- ZrSn3S8 (R-3m), +1.6% strain applied along the [0001] axis: r2SCAN+D3(BJ)-ATM volume 23.6 Å³/atom
- HfZrTiN3 (Imm2), -0.8% strain applied along the [100] axis: DFT-PBEsol volume 10.9 Å³/atom
- GaAlB2N4 (Pmm2): rev-vdW-DF2 calculated band gap 2.50 eV
- In2CuP (Cmcm), using the Na2CuP cell parameters: DFT-PBEsol (remark: doubtful) density of states within about 0.2 eV of the Fermi level 0.398 states/eV per atom
- ordered Bi2S1.5Te1.5, two-dimensional structure, under an in-plane biaxial strain of +2.4%: DFT-PBEsol mean electron effective mass 0.11 m_e
- WVO4 (P-6m2): PBE+D3(BJ) density of states within about 0.2 eV of the Fermi level 0.311 states/eV per atom, spin polarisation near the Fermi level -61.16 %, largest spin moment on one atom 0.548 μB
- Fe7Pd (Im-3m): EAM (force field) longitudinal speed of sound in a polycrystal 5.684 km/s, transverse speed of sound in a polycrystal 2.977 km/s, elastic Debye temperature 432.6 K
- Fe3CoPtNi (P4mm), biaxially strained by -1% in the (001) plane: revPBE calculated band gap 0.00 eV
- GaAl5P6 (Cm): PBE+D3(BJ) (remark: doubtful) mean electron effective mass 0.34 m_e
- ordered AgTa0.5Nb0.5O3 (Cm): DFT-PBE mean distance from the Ag site to its 3 nearest neighbours 2.714 Å
- Ni, spin-paired calculation: DFT-r2SCAN Drude plasma energy (mean over directions) 6.537 eV, resistivity times mean free path, ρλ (mean over directions) 3.270 10⁻¹⁶ Ω m², energy relative to the ferromagnetic start 115.0 meV per Ni atom; vs experiment: Ni (Fm-3m): plasma energy 4.88 eV (Drude fit by eye to infrared optical constants), product of resistivity and mean free path 18.3 10⁻¹⁶ Ω m² (film, 295 K, by Fuchs' model, Fuchs-Sondheimer fit of resistivity against thickness)
- epsilon-TaN (P-62m), biaxially strained by -0.75% in the (10-10) plane: DFT-r2SCAN calculated band gap 0.00 eV; vs experiment: unstrained TaN (ε, hexagonal, P-62m): band gap 0 eV (a metal, no gap)
- Zn3InScO6 (R3m), using the Zn3InAlO6 cell parameters: DFT-PBEsol calculated band gap 1.45 eV
- Ti2CrN3 (C2/m): PET-OMat-S (machine-learned potential) volume 9.3 Å³/atom
- FeCoAl2As2 (R-3m), +2% biaxial strain in the (11-20) plane: DFT-PBE net magnetic moment 0.09 μB/atom
- InGaN2 (P3m1): PET-OMat-S (machine-learned potential) (remark: without LO-TO splitting) highest zone-center phonon frequency 621 cm-1